PrLuSe3 (praseodymium lutetium selenide) (space group Cmcm) | HSEsol | volume: 25.6 Å³/atom; vs lab value: volume 25.67 Å³/atom (193 K, diffraction)
Cr2(SO4)3 (space group R-3) | vdW-DF2 | volume: 13.1 Å³/atom; vs lab value: volume 12.30 Å³/atom (diffraction)
CdMoTeO6 (space group P-421m) | vdW-DF3-opt2 | volume: 14.0 Å³/atom; vs lab value: volume 14.07 Å³/atom (293 K, diffraction)
NbRh3 (space group Pm-3m) | r2SCANh | volume: 14.3 Å³/atom; vs lab value: volume 14.34 Å³/atom (diffraction)
alpha-molybdic oxide (space group Pnma) | HSEsol | volume: 13.5 Å³/atom; vs lab value: volume 12.69 Å³/atom (diffraction)
dinickel silicide (Ni2Si) (space group Pnma) | OFR2 | volume: 10.6 Å³/atom; vs lab value: volume 10.87 Å³/atom (diffraction)
MgCu2 (space group Fd-3m) | DFT-PBE | volume: 14.6 Å³/atom; vs lab value: volume 14.42 Å³/atom (diffraction)
rutile SnO2 (space group P42/mnm) | HSEsol | volume: 11.8 Å³/atom; vs lab value: volume 11.91 Å³/atom (diffraction)